Simulation summary

We ran WC on NbW6 (space group C2/m, No. 12) and found that its DOS near E_F (about ±0.2 eV) is 0.382 states/eV per atom.
We ran MACE-MPA-0+D3(BJ) (machine-learned potential) on Al2InGaO6 (space group P-3m1, No. 164) and found that its stiffness matrix element C44 is 123.3 GPa, its ν_VRH is 0.298, its longitudinal wave speed c_L in a polycrystal is 7.711 km s⁻¹, its transverse sound velocity v_t of the polycrystalline aggregate is 4.138 km s⁻¹ and its Debye temperature from elastic constants is 631.3 K.
When Pt (space group Fm-3m, No. 225) (biaxially strained by +2.4% in the (111) plane) is calculated with GFN1-xTB (tight binding), the volume per atom is 17.3 Å³ per atom. As measured, unstrained Pt (Fm-3m) has a volume of 15.08 Å³/atom (diffraction).
When NaVTiO4 (space group Pnma, No. 62) is calculated with PBE+U, the magnetization M is 0.29 Bohr magnetons per atom.
We ran PBEsol+D3 on an ultrathin sheet of BiTeI (strained +1.5% along both in-plane axes) (remark: doubtful) and found that its conduction band minimum below the vacuum level is 4.22 eV.
We ran WC on W2Al3 (space group Fmmm, No. 69) and found that its calculated band gap is 0.00 eV.
We ran DFT-r2SCAN on BaSnO3 (space group Imma, No. 74) (starting space group Imma) (remark: doubtful: it includes the strain energy of another functional's geometry) and found that its E_form is -2.50 eV per atom.
When In4GaAs3Sb2 (space group Cm, No. 8) is calculated with PET-OMAD-S+D3(BJ) (machine-learned potential), the E_form is -0.07 eV per atom.
When Ta2NbCN2 (space group Amm2, No. 38) is calculated with r²SCAN+rVV10, the DOS near E_F (about ±0.2 eV) is 0.211 states/eV per atom.
When stishovite (SiO2) (space group P42/mnm) (at 9 GPa) is calculated with GW (G0W0@PBE), the calculated minimum direct energy gap is 8.335 eV. In experiments on SiO2 (P42/mnm) at ambient pressure, the optical gap is 8.75 eV (single crystal, 290 K, optical absorption threshold).
When RuPtRh2Al8 (space group C2/m, No. 12) is calculated with revPBE, the E_form is -0.61 eV per atom.
When Pb2HfSnS6 (space group Pmm2, No. 25) is calculated with PET-OMat-S (machine-learned potential), the E_form is -0.67 eV per atom.
When Cs2CdSe2O6 (space group R-3m, No. 166) (biaxially strained by +0.75% in the (10-10) plane) is calculated with DFT (LDA), the calculated minimum direct energy gap is 4.037 eV.
We ran DFT-PBE on VO2 (space group Pnma, No. 62) and found that its magnetization M is 0.33 Bohr magnetons per atom.
We ran DFT-PBEsol on Mo2Ag2Cu (space group I4mm) (+6.75% shear strain between [100] and [001]) and found that its DOS near E_F (about ±0.2 eV) is 0.719 states/eV per atom, its total energy per atom referenced to zero strain is 21.21 meV/atom and its shear stress component is 6.736 GPa.
We ran DFT-PBE on CuZn3SbO6 (space group R-3c) (remark: doubtful) and found that its DOS near E_F (about ±0.4 eV) is 0.115 states/eV per atom.